At the PET-MAD-S 1.6+D3(BJ) (machine-learned potential) level, In4GeSb2S (space group I-42m, #121) shows a volume of 30.7 Å³/atom.
At the DFT (LDA) level, TiTa3 (space group P4/mmm, #123) shows a volume of 16.7 Å³/atom.
According to SOGGA11, corundum-type V2O3 (uniaxially strained by +1.6% along [0001]) has a net magnetic moment of 0.46 μB/atom.
According to DFT (r2SCAN), Ta2GaC MAX phase (uniaxially strained by -1.2% along [1-100]) has a volume of 14.1 Å³/atom.
At the HSEsol level, CaMoN2 (space group P6_3/mmc, #194) shows a calculated band gap of 0.47 eV.
According to hybrid DFT (HSE06), KBaTi2O6 (space group Fm-3m, #225) has a volume of 12.3 Å³/atom.
At the r2SCAN+D3(BJ)-ATM level, InAlBSb3 (space group Pmn2_1, #31) shows a formation energy of 0.10 eV/atom.
At the rev-vdW-DF2 level, Y2Sc4In2PN (space group I4/mmm, #139) shows a density of states within about 0.4 eV of the Fermi level of 0.518 states/eV per atom.
At the DFT (PBEsol) level, SiSe2 (space group I-42d, #122) (remark: doubtful) shows a hole mass (harmonic mean over directions) of 0.480 m_e.
According to DFT (LDA), BaWAs3 (space group C2/m, #12) has a density of states within about 0.2 eV of the Fermi level of 0.416 states/eV per atom.
According to HISS, CaMg2La (space group Fm-3m, #225) has a calculated band gap of 0.00 eV.
At the DD-RSH-CAM level, RbNaBe2P2 (space group P4mm, #99) shows a calculated smallest direct gap of 1.677 eV.
According to optB86b-vdW, ZrVSn (space group I4/mmm, #139) has a density of states within about 0.2 eV of the Fermi level of 0.652 states/eV per atom.
At the DFT (r2SCAN) level, orthorhombic CuSe2 shows an electron-phonon coupling constant λ of 0.458 and an electrons' mean free path at 300 K of 5.509 nm.
At the r2SCAN+rVV10 level, MnCo2 (space group Fd-3m) shows a density of states within about 0.2 eV of the Fermi level of 0.817 states/eV per atom, a spin polarisation near the Fermi level of -64.93 % and a largest spin moment on one atom of 3.797 μB.
According to DFT (r2SCAN), ZnO ((11-20) biaxial strain, ε = +1.6%) has a strain normal to the (11-20) plane of -1.715 %.
At the DFT (LDA) level, LaCoSi2 (space group Cmcm, #63) shows a net magnetic moment of 0.12 μB/atom.
According to DFT (r2SCAN), CuInSSe (space group I2_12_12_1, #24) has a lowest optical phonon at the zone centre (negative if imaginary) of 61.90 cm⁻¹.
According to DFT (r2SCAN), SrOsRuO6 (space group P312, #149) has a volume of 13.8 Å³/atom.
At the MS-PBEl level, Sr2Au (space group Pnnm, #58) shows a volume of 43.0 Å³/atom.
According to hybrid DFT (HSE06), CoNiCuSn2 (space group P3m1) (+2% biaxial strain in the (11-20) plane) has a density of states within about 0.2 eV of the Fermi level of 0.387 states/eV per atom, an energy relative to the unstrained cell of 8.342 meV/atom and a mean in-plane stress, positive in tension of 4.150 GPa.
At the PET-MAD-S 1.6 (machine-learned potential) level, AuGaSe2 (space group I-42d, #122) (in the unit cell of AgGaSe2) (remark: without LO-TO splitting) shows a highest zone-center phonon frequency of 226 cm-1.
At the DFT (PBEsol) level, alpha-GeTe (space group R3m, #160) (0.5 GPa) shows a volume of 25.9 Å³/atom. In the lab, GeTe (Fm-3m) at ambient pressure shows a volume of 27.27 Å³/atom (diffraction).
At the DFT (r2SCAN) level, LaPd4Zn (space group F-43m, #216) shows a volume of 18.2 Å³/atom.